First-principles data

Compound & Symmetry & Theory & Remark & Theoretical electronic band gap [eV] & experiment \\
\hline
V2SrNa2O7 & R32 & HSE & - & 5.17 & - \\
Fr2HF & I4_1/amd & HSE & - & 3.57 & - \\
Y8C5 & C2/m & r²SCAN & - & 0.00 & - \\
Zn2CuF8 & C2/m & r²SCAN & - & 0.00 & - \\
C4H2N2O2STl2 & P2_1/c & HSE & - & 3.21 & - \\
MnSrO3 & C2/m & HSE & - & 3.93 & MnSrO3 (4H hexagonal perovskite, P63/mmc): band gap 2.5 eV (film, UV-Vis transmission) \\
Sr2ZnAs2 & Ibam & HSE & - & 1.13 & - \\
CoY2PbO6 & P2_1/c & r2SCAN+U & - & 1.78 & - \\
Ru2CoSr6O12 & C2/m & HSE & - & 1.74 & - \\
AlMnNaF6 & P-31c & r2SCAN+U & - & 5.31 & - \\
CoPS & P2_13 & HSE & - & 2.08 & CoPS (pyrite-type derivative, tetragonal): band gap 0.4 eV (298 K) \\
PdCu3Au3 & R-3 & HSE & - & 0.00 & - \\
Pr4Na5Si4O16F & I-4 & HSE & 4f levels left out & 6.24 & - \\
Hg2RbF & Cmcm & HSE & - & 0.48 & - \\
BaAg2Nb2O7 & Imm2 & HSE & - & 2.92 & - \\
In2Pr2BaO7 & P4_2/mnm & HSE & 4f levels left out & 4.03 & - \\
ZnNiFe4O8 & R3m & HSE & - & 2.75 & Ni0.5Zn0.5Fe2O4 (alloy, Fd-3m): optical gap 2.02 eV (ceramic, direct, sintered at 700 C) \\
La2SrGeN4 & Cmcm & HSE & - & 1.54 & - \\
C9H10ClNO3S & P-1 & HSE & - & 4.72 & - \\
FrAuO2 & Cmcm & HSE & - & 3.29 & - \\
Ca2Ge7O16 & P-4b2 & HSE & - & 5.06 & optical gap 5.5 eV (powder, diffuse reflectance) \\
Ca3Ni2In7 & Cmmm & r²SCAN & - & 0.00 & - \\
ordered K0.5Na0.5AlBr4 & R-3 & HSE & - & 5.52 & - \\
KRb3Cs2H6 & C2/m & r2SCAN+rVV10 & - & 2.92 & - \\